First-principles data

Ag2HfZn3 (space group P4/mmm) by PET-MAD-S 1.6 (machine-learned potential) (remark: doubtful: it relaxed to a cell whose proportions differ from the given one's by over 8%) → lowest Γ-point phonon frequency excluding acoustic modes (imaginary reported as negative) 75.81 1/cm
tetragonal VGeSb (space group I4mm) by PBEsol → lowest Γ-point phonon frequency excluding acoustic modes (imaginary reported as negative) 146.5 1/cm
zinc-blende CdS (space group F4̄3m), +1% uniaxial strain along [001] by PBEsol → lowest Γ-point phonon frequency excluding acoustic modes (imaginary reported as negative) 231.0 1/cm, lattice thermal conductivity at 300 K, averaged over x, y and z 15.77 W/m·K, lattice thermal conductivity κ_⊥ (normal to c) at 300 K 15.65 W/m·K, κ_ph ∥ c at 300 K 16.00 W/m·K, Tr(κ_L)/3 at 300 K with zero isotopic mass variance 16.62 W/m·K; vs observed: unstrained CdS (P63mc): thermal conductivity = 20 W/(m K) (283 K, handbook value); unstrained CdS (greenockite, P63mc): thermal conductivity = 14 W/(m K) (in the basal plane); unstrained CdS (wurtzite, P63mc): thermal conductivity = 0.2 W/(cm K) (along c)
La2Rh2AlSi (space group P4mm), on the lattice of La2Co2AlSi by PBEsol → lowest Γ-point phonon frequency excluding acoustic modes (imaginary reported as negative) 94.99 1/cm
Ba2Al2Se5 (space group P-3m1) by optB88-vdW → lowest Γ-point phonon frequency excluding acoustic modes (imaginary reported as negative) 45.53 1/cm
monoclinic P₂S₃ (space group P2₁/c), on the lattice of As2S3 by rVV10 → lowest Γ-point phonon frequency excluding acoustic modes (imaginary reported as negative) 24.54 1/cm
Ca3SiO5 (space group P-43m) by r²SCAN → lowest Γ-point phonon frequency excluding acoustic modes (imaginary reported as negative) 142.4 1/cm, average ε_∞ 3.112, polarization-averaged long-wavelength refractive index 1.764, birefringence (n_e − n_o) 0.000; vs observed: Ca3SiO5 (alite): refractive index = 1.718 (at 589 nm); Ca3SiO5 (phase not stated): size of the birefringence = 0.009
tetragonal AlNiSc₂ (space group P4/mmm) by PET-OMat-S (machine-learned potential) → lowest Γ-point phonon frequency excluding acoustic modes (imaginary reported as negative) 129.7 1/cm
trigonal SnGa₂Ni₂ (space group P3̄m1), -3% biaxial strain in the (0001) plane by PBEsol → lowest Γ-point phonon frequency excluding acoustic modes (imaginary reported as negative) 120.2 1/cm
3R-MoS2 (space group R3m), +2% uniaxial strain along [1-100] by PET-MAD-S 1.6+D3(BJ) (machine-learned potential) → lowest Γ-point phonon frequency excluding acoustic modes (imaginary reported as negative) 259.5 1/cm
tetragonal SnAg₂CuTe₄ (space group I4̄2m) by r²SCAN → lowest Γ-point phonon frequency excluding acoustic modes (imaginary reported as negative) 44.19 1/cm
tetragonal TaTe₄ (space group P4/mcc), +0.8% uniaxial strain along [001] by PET-OMAD-S (machine-learned potential) → lowest Γ-point phonon frequency excluding acoustic modes (imaginary reported as negative) 67.91 1/cm
β-GaS (space group P63/mmc), +0.75% uniaxial strain along [0001] by rev-vdW-DF2 → lowest Γ-point phonon frequency excluding acoustic modes (imaginary reported as negative) 29.08 1/cm, lattice thermal conductivity at 300 K, averaged over x, y and z 20.76 W/m·K, lattice thermal conductivity κ_⊥ (normal to c) at 300 K 30.33 W/m·K, κ_ph ∥ c at 300 K 1.626 W/m·K, Tr(κ_L)/3 at 300 K with zero isotopic mass variance 22.20 W/m·K; vs observed: unstrained GaS (P63/mmc): thermal conductivity = 10 W/(m K) (single crystal, in the basal plane, 295 K, steady-state heat flow)
rhombohedral ordered Mg₀.₂₅Cd₀.₂₅Zn₀.₅S (space group R3m), -3.6% uniaxial strain along [11-20] by r²SCAN → lowest Γ-point phonon frequency excluding acoustic modes (imaginary reported as negative) 39.47 1/cm, average ε_∞ 5.023, polarization-averaged long-wavelength refractive index 2.241
LiGaSnS4 (space group I-4) by r²SCAN → lowest Γ-point phonon frequency excluding acoustic modes (imaginary reported as negative) 102.1 1/cm, average ε_∞ 4.921, polarization-averaged long-wavelength refractive index 2.218, birefringence (n_e − n_o) 0.089
tetragonal Cu₂RuW (space group I4/mmm) by PBEsol → lowest Γ-point phonon frequency excluding acoustic modes (imaginary reported as negative) 139.3 1/cm, phonon-limited in-plane resistivity ρ_ab at 300 K 14.61 micro-ohm cm, 300 K lattice-scattering resistivity along c 30.29 micro-ohm cm, total EPC strength λ 0.519, 300 K electron mean free path 6.192 nm
monoclinic ordered Cs₀.₄Li₀.₆I (space group C2/m), at 4 GPa by PBEsol → lowest Γ-point phonon frequency excluding acoustic modes (imaginary reported as negative) 41.89 1/cm, average ε_∞ 4.001, polarization-averaged long-wavelength refractive index 2.000
cubic InAgAuMg (space group F4̄3m) by MACE-MPA-0 (machine-learned potential) → lowest Γ-point phonon frequency excluding acoustic modes (imaginary reported as negative) 67.93 1/cm
KBrCl2 (space group R-3m), on the lattice of RbBrCl2 by vdW-DF-cx → lowest Γ-point phonon frequency excluding acoustic modes (imaginary reported as negative) 57.79 1/cm
monoclinic Ca₆STeSe₄ (space group C2/m) by PBEsol → lowest Γ-point phonon frequency excluding acoustic modes (imaginary reported as negative) 91.49 1/cm, average ε_∞ 5.950, polarization-averaged long-wavelength refractive index 2.439
orthorhombic Ni₅Ta (space group Cmmm), on the lattice of VNi5 by MACE-MPA-0 (machine-learned potential) → lowest Γ-point phonon frequency excluding acoustic modes (imaginary reported as negative) 143.7 1/cm
tetragonal ordered ZnIn₀.₅Ga₀.₅ (space group P4/mmm) by PBEsol → lowest Γ-point phonon frequency excluding acoustic modes (imaginary reported as negative) 18.97 1/cm
orthorhombic MgNa₂KH₅ (space group Immm) by PET-OMat-S (machine-learned potential) → lowest Γ-point phonon frequency excluding acoustic modes (imaginary reported as negative) 102.4 1/cm
tetragonal Ni₂CoFe₃ (space group P4/mmm) by EAM (force field) → lowest Γ-point phonon frequency excluding acoustic modes (imaginary reported as negative) 100.2 1/cm
rhombohedral ordered Ga₀.₆Al₀.₄As₀.₈Sb₀.₂ (space group R3m) by PET-OMat-S (machine-learned potential) → lowest Γ-point phonon frequency excluding acoustic modes (imaginary reported as negative) 39.20 1/cm
tetragonal MnPdLaGe₂ (space group I4̄m2) by r²SCAN → lowest Γ-point phonon frequency excluding acoustic modes (imaginary reported as negative) 72.92 1/cm
hexagonal Mg₃BN₃ (space group P6₃/mmc), +1.5% uniaxial strain along [1-100] by PBEsol → lowest Γ-point phonon frequency excluding acoustic modes (imaginary reported as negative) 47.21 1/cm
tetragonal NbAlO₄ (space group I4₁md), +0.75% shear strain between [001] and [100] by r²SCAN → lowest Γ-point phonon frequency excluding acoustic modes (imaginary reported as negative) 76.78 1/cm
orthorhombic ZnP₂ (space group Pna2₁) by PET-OMat-S+D3(BJ) (machine-learned potential) → lowest Γ-point phonon frequency excluding acoustic modes (imaginary reported as negative) 77.61 1/cm, lattice thermal conductivity at 300 K, averaged over x, y and z 18.57 W/m·K, Tr(κ_L)/3 at 300 K with zero isotopic mass variance 19.25 W/m·K; vs observed: ZnP2 (P41212): thermal conductivity = 14 W/(m K) (single crystal, 300 K)
orthorhombic RhV (space group Cmmm), -0.8% uniaxial strain along [001] by PBEsol → lowest Γ-point phonon frequency excluding acoustic modes (imaginary reported as negative) 140.5 1/cm
monoclinic CoAs₂ (space group P2₁/c), +0.5% uniaxial strain along [010] by r²SCAN → lowest Γ-point phonon frequency excluding acoustic modes (imaginary reported as negative) 105.9 1/cm, lattice thermal conductivity at 300 K, averaged over x, y and z 26.04 W/m·K, Tr(κ_L)/3 at 300 K with zero isotopic mass variance 26.04 W/m·K; vs observed: unstrained CoAs2 (P21/c): thermal conductivity = 11.7 W/(m K) (polycrystal, 300 K, total thermal conductivity)
Hf2ZrN (space group Immm) by SevenNet-l3i5 (machine-learned potential) → lowest Γ-point phonon frequency excluding acoustic modes (imaginary reported as negative) 91.59 1/cm